Computed values

We ran HSE06 on NaMnO4 (P21/c) and found that its computed energy gap is 3.12 eV.
When Sr3Ga(BO3)3 (R-3) is calculated with HSE06, the computed energy gap is 6.24 eV.
When Ca2AsF (Pmmn) is calculated with HSE06, the computed energy gap is 1.75 eV.
We ran r2SCAN+rVV10 on Tl2HgGeTe4 (I-42m) and found that its computed energy gap is 0.15 eV.
We ran r2SCAN on ZrNb2C2 (R-3m) and found that its computed energy gap is 0.00 eV.
We ran r2SCAN on MnPd2 (Pnma) and found that its computed energy gap is 0.00 eV.
When Ni2HfSb (P63/mmc) is calculated with r2SCAN, the computed energy gap is 0.00 eV.
When Sb2S (P-3m1) is calculated with vdW-DF-cx, the computed energy gap is 0.00 eV.
We ran HSE06 on vacancy-ordered double perovskite Rb2TeCl6 (Fm-3m) and found that its computed energy gap is 3.17 eV. Experimentally, it has an optical gap of 2.38 eV (300 K, diffuse reflectance).
When Sr3MoN4 (Pbca) is calculated with HSE06, the computed energy gap is 3.28 eV.
We ran HSE06 on Sr2(CN2)Br2 (C2/m) and found that its computed energy gap is 5.19 eV.
When Ag2CuAsSe4 (I-4) is calculated with r2SCAN, the computed energy gap is 0.00 eV.
When CaAlSiO4(OH) (P212121) is calculated with HSE06, the computed energy gap is 7.35 eV.
We ran HSE06 on Sr5Nb4O15 (P-3c1) and found that its computed energy gap is 4.39 eV. Experiment gives Sr5Nb4O15 (P-3c1) a band gap of 4.04 eV (powder, diffuse reflectance onset).
We ran HSE06 on CaMgB2O5 (P21/c) and found that its computed energy gap is 7.36 eV.
We ran G0W0 with spin-orbit coupling on BaLaF5 (C2/c) and found that its computed energy gap is 11.41 eV.
We ran HSE06 on C2H6PONSCl2 (P-1) and found that its computed energy gap is 5.15 eV.
When cordierite (Mg2Al4Si5O18) is calculated with HSE06, the computed energy gap is 6.72 eV.
When Ca2(O2)F2 (C2/m) is calculated with HSE06, the computed energy gap is 5.85 eV.
When PaCF (R-3m) is calculated with HSE06, the computed energy gap is 1.39 eV.
When ordered Sc0.25Ga0.75N (Cm) is calculated with HSE06, the computed energy gap is 3.39 eV.
When NaBS2 (R-3c) is calculated with r2SCAN+rVV10, the computed energy gap is 2.75 eV.
We ran r2SCAN+rVV10 on PdPS (Pbcn) and found that its computed energy gap is 1.03 eV. Measurements on PdPS (Pbcn) find an optical gap of 1.38 eV (single crystal, 298 K, optical transmission).
When Ca2Sb2O7 (Imma) is calculated with G0W0 with spin-orbit coupling, the computed energy gap is 4.53 eV. When Ca2Sb2O7 (Imma) is measured, the band gap is 3.6 eV (powder).
When Sc2O2S (P63/mmc) (start: r²SCAN) is calculated with GW (G0W0 from r2SCAN), the computed energy gap is 3.88 eV.
When ordered PbTe0.5Se0.5 (R-3m) is calculated with HSE06, the computed energy gap is 1.00 eV. As measured, PbTe0.5Se0.5 (alloy, Fm-3m) has a band gap of 0.3 eV (300 K, optical gap).
When Hf2N2S (P-3m1) is calculated with HSE06, the computed energy gap is 1.76 eV.
When SnGeSe2 (Pmc21) is calculated with HSE06, the computed energy gap is 1.10 eV.
We ran r2SCAN on CdSb2 (I4122) and found that its computed energy gap is 0.17 eV.
When Ca3Zn2Ge3 (Cmcm) is calculated with HSE06, the computed energy gap is 0.00 eV.
When Ba2AgAu2 (C2/m) is calculated with r2SCAN, the computed energy gap is 0.00 eV.
When Ni5B3 (I4/mcm) is calculated with r2SCAN, the computed energy gap is 0.00 eV.